Simulation summary

PBE run on Y2HfTiO7 [Cm], at 10 GPa finished: computed E_gap = 2.93 eV
CHGNet 0.3.0 (machine-learned potential) run on cubic perovskite strontium stannate finished: volume per atom = 13.9 Å3/atom; vs measured: SrSnO3 (Pnma): volume = 13.13 Å³/atom (diffraction)
PET-OMat-S (machine-learned potential) run on NbPScTe2 [R3m] (remark: doubtful: it includes the strain energy of another functional's geometry) finished: formation energy from the elements = -0.86 eV atom⁻¹
MACE-MPA-0 (machine-learned potential) run on niobium (Nb) finished: volume per atom = 18.2 Å3/atom; vs measured: volume = 18.56 Å³/atom (diffraction)
PBE run on ordered ZnS0.875Se0.125 [Pm] finished: volume per atom = 20.6 Å3/atom
r2SCAN run on niobium diselenide (NbSe2), ultrathin sheet, +2.4% equibiaxial in-plane strain finished: density of states N(E) averaged over approximately E_F ± 0.2 eV = 0.973 states/eV per atom, E_strain = 15.15 meV per atom, mean in-plane stress (σ_xx + σ_yy)/2 (negative in compression) = 2.854 N/m
PBE run on ordered In0.5Ga1.5O3 [Cm] (remark: doubtful) finished: hole conductivity effective mass (directional harmonic mean) = 3.772 mₑ
PET-OMAD-S (machine-learned potential) run on ordered NbAs0.25P0.75 [C2] finished: Hill shear modulus = 88.92 GPa, E_VRH = 227.8 GPa